With hybrid DFT (HSE06), we obtain for AgCu$_{4}$I$_{5}$ [I$\bar{4}$, no. 82] a calculated smallest direct band-gap energy E$_{g}$,dir of 2.54 eV.
Calculations on Ba$_{12}$Zn$_{11}$Zr$_{2}$SnS$_{28}$ [Fmm2, no. 42] with HSEsol yield a calculated smallest direct band-gap energy E$_{g}$,dir of 1.88 eV and a mass density of 4.55 g/cm^3.
Calculations on GeNb$_{6}$O$_{16}$ [Cc, no. 9] with DFT (r2SCAN) yield a calculated smallest direct band-gap energy E$_{g}$,dir of 2.16 eV.
Calculations on Hg$_{2}$(S$_{3}$)(SO$_{4}$) [P$\bar{1}$, no. 2] with hybrid DFT (HSE06) yield a calculated smallest direct band-gap energy E$_{g}$,dir of 2.33 eV.
With hybrid DFT (HSE06), we obtain for CsAsS [R-3] a calculated smallest direct band-gap energy E$_{g}$,dir of 2.53 eV.
With hybrid DFT (HSE06), we obtain for Th$_{3}$O$_{4}$Te$_{2}$ [I4/mmm, no. 139] a calculated smallest direct band-gap energy E$_{g}$,dir of 1.57 eV.
Calculations on La$_{2}$IrO$_{6}$ [P2$_{1}$/c, no. 14] with DFT (r2SCAN) yield a calculated smallest direct band-gap energy E$_{g}$,dir of 0.85 eV.
With hybrid DFT (HSE06), we obtain for NaZnSnPS [R3m, no. 160] a calculated smallest direct band-gap energy E$_{g}$,dir of 2.50 eV.
With hybrid DFT (HSE06), we obtain for LiSbO$_{3}$ [R3c, no. 161] a calculated smallest direct band-gap energy E$_{g}$,dir of 3.89 eV and a calculated energy gap including spin-orbit interaction of 3.78 eV.
With hybrid DFT (HSE06), we obtain for AgBiO$_{3}$ [Pn$\bar{3}$, no. 201] a calculated smallest direct band-gap energy E$_{g}$,dir of 0.45 eV.
With r2SCAN+rVV10, we obtain for zincblende ScP a calculated smallest direct band-gap energy E$_{g}$,dir of 1.88 eV. In experiments on ScP (Fm-3m), the band gap is 1.1 eV (p to d gap).
Calculations on Sr2Bi2W3SiO16 [P-4] with hybrid DFT (HSE06) yield a calculated smallest direct band-gap energy E$_{g}$,dir of 4.56 eV and a calculated energy gap including spin-orbit interaction of 4.09 eV.
With hybrid DFT (HSE06), we obtain for SrAgAs [P6$_{3}$/mmc, no. 194] a calculated smallest direct band-gap energy E$_{g}$,dir of 0.36 eV and a calculated energy gap including spin-orbit interaction of 0.29 eV.
Calculations on MoO(PO$_{4}$) [P4/n, no. 85] with hybrid DFT (HSE06) yield a calculated smallest direct band-gap energy E$_{g}$,dir of 2.92 eV.
With hybrid DFT (HSE06), we obtain for NaLi2Gd2AlSi2O8F4 [Ibca] a calculated smallest direct band-gap energy E$_{g}$,dir of 6.23 eV, a mass density of 4.83 g/cm^3 and a signed distance to the hull of all other phases (positive above) of 49 meV atom⁻¹.
Calculations on CsAgZrS3 [Cmcm] with r2SCAN+rVV10 yield a calculated smallest direct band-gap energy E$_{g}$,dir of 1.06 eV.
With hybrid DFT (HSE06), we obtain for BaAgCuSiS$_{4}$ [I$\bar{4}$, no. 82] a calculated smallest direct band-gap energy E$_{g}$,dir of 2.74 eV and a mass density of 4.37 g/cm^3.
Calculations on KCuHfSe3 [P21/m] with hybrid DFT (HSE06) yield a calculated smallest direct band-gap energy E$_{g}$,dir of 1.23 eV, a calculated energy gap including spin-orbit interaction of 1.18 eV, a mass density of 5.66 g/cm^3 and a signed distance to the hull of all other phases (positive above) of -28 meV atom⁻¹. Experimentally, it has a band gap of 1.3 eV (powder, diffuse reflectance).
With hybrid DFT (HSE06), we obtain for Hf3GeO8 [I-42m] a calculated smallest direct band-gap energy E$_{g}$,dir of 6.57 eV and a calculated energy gap including spin-orbit interaction of 6.37 eV.
Calculations on SrNiO$_{2}$ [R$\bar{3}$, no. 148] with HSEsol yield a calculated smallest direct band-gap energy E$_{g}$,dir of 3.61 eV, a calculated energy gap including spin-orbit interaction of 3.50 eV, a mass density of 4.84 g/cm^3 and a signed distance to the hull of all other phases (positive above) of 180 meV atom⁻¹.
Calculations on Hg$_{7}$SnAs$_{4}$I$_{6}$ [P2$_{1}$3, no. 198] with hybrid DFT (HSE06) yield a calculated smallest direct band-gap energy E$_{g}$,dir of 1.90 eV.
With r2SCAN+U+rVV10, we obtain for LuWO$_{4}$ [P2/c, no. 13] a calculated smallest direct band-gap energy E$_{g}$,dir of 1.58 eV.
With hybrid DFT (HSE06), we obtain for Li13Zn4N7 [R-3m] a calculated smallest direct band-gap energy E$_{g}$,dir of 1.97 eV.
With hybrid DFT (HSE06), we obtain for CsYSeS [P2$_{1}$/m, no. 11] a calculated smallest direct band-gap energy E$_{g}$,dir of 2.81 eV and a calculated energy gap including spin-orbit interaction of 2.74 eV.